DFT results

LDA gives Au2In (P63/mmc) (remark: doubtful: it includes the strain energy of another functional's geometry) a ΔE$_f$ of -0.1 eV atom⁻¹.

RPBE gives ordered In$_{0.25}$Sc$_{0.75}$N (P$\bar{6}$m2) a hole effective mass (harmonic mean over directions) of 0.297 m₀.

Measurements on unstrained Si (Cmcm) find a smallest direct gap of 1.39 eV (powder, optical absorption edge). HSE06@PBE gives open-framework Si (Si24) (Cmcm) (+3% biaxial strain in the (100) plane) a computed minimum vertical band gap of 1.297 eV.

CHGNet 0.3.0 (machine-learned potential) gives carborundum (P6$_3$/mmc) (+1% uniaxial strain along [11-20]) a total energy per atom referenced to zero strain of 1.050 meV per atom and a uniaxial normal stress (compression negative) of 3.833 GPa.